In3Ag2Au3Pd4(0 1 0) (space group Imm2), 12.6 Å film by DFT (r2SCAN) => work function Φ 4.40 eV
Sn2GeSi, slab model of the (010) surface, about 8 Å thick (on the ordered crystal's own axes), with Pb for the outermost Ge by DFT (PBEsol) => mean NN distance 2.681 Å, thickness d from the bottommost to the topmost atom 7.678 Å, substituent–host nearest-neighbor distance in the film 2.745 Å
BiSb3S4Br4 (space group Pm) by PBE+D3 (remark: doubtful: it includes the strain energy of another functional's geometry) => ΔE_mix vs. Pnma SbSBr and Pnma BiSBr 1.191 meV per atom
Si2GeSn (space group P3m1), B at the Si position (BSi) (next to 1 Si and 3 Sn), 1 in 18 by DFT (r2SCAN) => computed electronic gap between occupied and empty levels 0.000 eV
L12 Ni3Cu(1 1 1), 6.0 Å film by DFT (r2SCAN) (remark: doubtful) => density of states within about 0.2 eV of the Fermi energy 0.804 states/eV per atom
CdAs2O6(11-20) (space group P-31m), 9.8 Å film by DFT (PBEsol) => computed lowest direct band-gap energy E_dir 1.523 eV
InGa2P3 (space group P3m1), Sn substituting for Ga (site 1 of 2), 1 in 8 by WC (remark: doubtful: it includes the strain energy of another functional's geometry) => energy of substitution 1.28 eV
CdZn3O4 (space group Pm-3m) by DFT (PBE) => K0 152 GPa
TaMoSSe3 (space group P3m1), neutral Se vacancy (site 1 of 3), 24-atom cell by rev-vdW-DF2 => density of states within about 0.4 eV of the Fermi energy 0.460 states/eV per atom
GaAlIn3Sb5 (space group Cm) by PET-OMAD-S (machine-learned potential) => polycrystalline P-wave velocity 3.742 km/s, polycrystalline transverse sound velocity 2.047 km/s, Debye temperature ΘD from the average sound velocity 213.8 K
Fe2BaPAs (space group I4mm) by DFT (PBEsol) => cell volume per atom 18.1 Å3/atom
TiZrN (space group Cmmm) by DFT (PBE) (remark: without LO-TO splitting) => top zone-centre optical mode 567 cm-1
Ga3PAsSb(0 1 0) (space group Cm), 6.2 Å film by PBE0@PBE => computed E_gap 1.56 eV
Ag3AsS3 (space group R3c), Sb substituting for As, 1 in 4 by MACE-MPA-0 (machine-learned potential) => energy of substitution -0.22 eV
NaKCl2 (space group P4/mmm), Se substituting for Cl (next to 2 K and 4 Na), 1 in 16 by DFT (PBE) => net magnetic moment of the simulation cell (spin only) 0.998 Bohr magnetons, maximum atom-resolved spin moment 0.511 Bohr magnetons
Ta2ZrC3 (space group P-3m1) by DFT (PBEsol) => cell volume per atom 11.5 Å3/atom
Hf3Ge2(1 0 0) (space group P4/mbm), 10.7 Å film by MACE-MPA-0 (machine-learned potential) => E_surf 2.02 J/m2
BiSb5Te9 (space group Cm), 2D form, 2 layers by PBEsol+D3(BJ) => E_vac − E_CBM 4.34 eV
Al3CuNi (space group P3m1), Si at the Al position (SiAl) (next to 6 Al, 2 Cu and 3 Ni), 1 in 18 by DFT (PBE) => length of lattice vector a 4.105 Å, cell parameter along the c axis 4.899 Å, average distance from the impurity site to the 11 nearest atoms 2.655 Å, per-atom volume change ΔV/V0 -0.665 %
Ga5Sb4As (space group I-4) by PET-OMat-S+D3(BJ) (machine-learned potential) => formation energy per atom -0.12 eV per atom
TiHfN (space group Cmmm) by MACE-MPA-0 (machine-learned potential) => cell volume per atom 14.0 Å3/atom
PbS, slab model of the (001) surface, about 12 Å thick by optB86b-vdW => E_vac − E_VBM 4.45 eV
Hf2TiN3 (space group P-3m1), (10-10) surface, 8.1 Å film by DFT (PBE) => work function Φ 4.03 eV
HgZn3Mg4Se2Te6 (space group Cm) by PBEsol+D3(BJ) => electron band mass 0.11 m₀
Sn4S7Se (space group Cm) by hybrid DFT (HSE06) => computed widest band gap in the vicinity of the Fermi level 1.743 eV, computed electronic gap between occupied and empty levels 1.743 eV
Ba2Ag2CS (space group P-6m2) by DFT (PBEsol) => density of states within about 0.4 eV of the Fermi energy 0.208 states/eV per atom
In2MgSe4 (space group R-3m), 2D form, 1 layer by PBE+D3(BJ) => E_vac − E_CBM 4.46 eV
GeSi2O6 (space group C2), H at the O position (HO) (site 2 of 3), 16.7% H by DFT (r2SCAN) => net magnetic moment of the simulation cell (spin only) 1 Bohr magnetons, maximum atom-resolved spin moment 0.224 Bohr magnetons
Bi2Sb2SeSTe4, neutral Te vacancy defect (VTe) (site 4 of 4) in a sheet, 20-atom cell by r2SCAN+D3(BJ) (remark: doubtful) => E_vac − E_VBM 5.44 eV
ZrSSe (space group P3m1), 2D form, 5 layers by r2SCAN+rVV10 (remark: doubtful) => E_vac − E_VBM 6.14 eV
Mo (space group Im-3m) by DFT (PBE) => cell volume per atom 15.8 Å3/atom [experiment: volume 15.57 Å³/atom (diffraction)]
GeSi4C (space group P3m1), (11-20) surface, 7.2 Å film by MS2 (remark: doubtful: it includes the strain energy of another functional's geometry) => E_surf 1.04 J/m2